First-principles data

With PET-OMAD-S (machine-learned potential), we obtain for WSi₃C₄ in Amm2 a volume per atom of 11.0 Å³/atom.

With GGA-PBEsol, we obtain for ZrTiNi₂Cu₂In₂ in P-4m2 a volume per atom of 14.8 Å³/atom.

With PET-OMat-S (machine-learned potential), we obtain for AgSe in C2/m a volume per atom of 22.9 Å³/atom.

Calculations on Ba2AuCu2 in R-3m with r2SCAN+SOC yield a volume per atom of 32.8 Å³/atom.

With LDA, we obtain for InAl₂P₂N in Imm2 a volume per atom of 17.7 Å³/atom.

With GGA-PBEsol, we obtain for Ru₃Rh in P6₃/mmc a volume per atom of 13.3 Å³/atom.

With HSE, we obtain for IrAg₇ in Fm-3m a volume per atom of 17.0 Å³/atom.

Calculations on Ta₂AsP in Pmc2₁ with GGA-PBEsol yield a volume per atom of 16.5 Å³/atom.

With r2SCAN+D3(BJ)-ATM, we obtain for Sn₃Si₅GeC₃ in Cm ((001) in-plane biaxial strain of -1.5%) a volume per atom of 17.7 Å³/atom.

Calculations on CuInSTe in I2₁2₁2₁ with GGA-PBEsol yield a volume per atom of 24.9 Å³/atom.

With GGA-PBEsol, we obtain for Mg2Lu2Zr in I4/mmm a volume per atom of 24.4 Å³/atom.

With GGA-PBEsol, we obtain for Cu₂ZnSnO₄ in C2/m a volume per atom of 12.4 Å³/atom.

Calculations on Ni3N in P6322 (-1.2% biaxial strain in the (10-10) plane) with GGA-PBEsol yield a volume per atom of 9.4 Å³/atom.

With mBEEF, we obtain for NaBeAs in P-6m2 a volume per atom of 18.6 Å³/atom. When NaBeAs (P63/mmc) is measured, the volume is 18.85 Å³/atom (diffraction).

With HSE, we obtain for CrB-type VB (-1.6% strain applied along the [010] axis) a volume per atom of 8.7 Å³/atom. In experiments on unstrained VB (Cmcm), the volume is 9.43 Å³/atom (diffraction).

With GGA-PBEsol, we obtain for hexagonal WN in P-6m2 ((10-10) in-plane biaxial strain of +1%) a volume per atom of 10.2 Å³/atom. Measurements on unstrained WN (P-6m2) find a volume of 10.23 Å³/atom (diffraction).

Calculations on tetragonal GeO₂ ((110) in-plane biaxial strain of +1%) with LDA yield a volume per atom of 9.6 Å³/atom. Experiment gives unstrained GeO2 (P42/mnm) a volume of 9.23 Å³/atom (diffraction).

With PET-MAD-S 1.6 (machine-learned potential), we obtain for ScAuPb in F-43m a volume per atom of 23.8 Å³/atom.

Calculations on SnFBr in C2/m with vdW-DF yield a volume per atom of 25.2 Å³/atom.

With PET-MAD-S 1.6 (machine-learned potential), we obtain for AlInGa2As3Sb in Amm2 (+1.5% biaxial strain in the (001) plane) a volume per atom of 26.1 Å³/atom.

With GGA-PBEsol, we obtain for Ta₂AuGa in Cmm2 a volume per atom of 16.8 Å³/atom.

With r²SCAN, we obtain for Ag₂GeTe₃ in Cmc2₁ a volume per atom of 31.4 Å³/atom.

With SevenNet-0 (machine-learned potential), we obtain for ScGaO2Se in P4mm a volume per atom of 15.9 Å³/atom.

Calculations on ZrCu₄Ga in F-43m with SOGGA yield a volume per atom of 13.4 Å³/atom.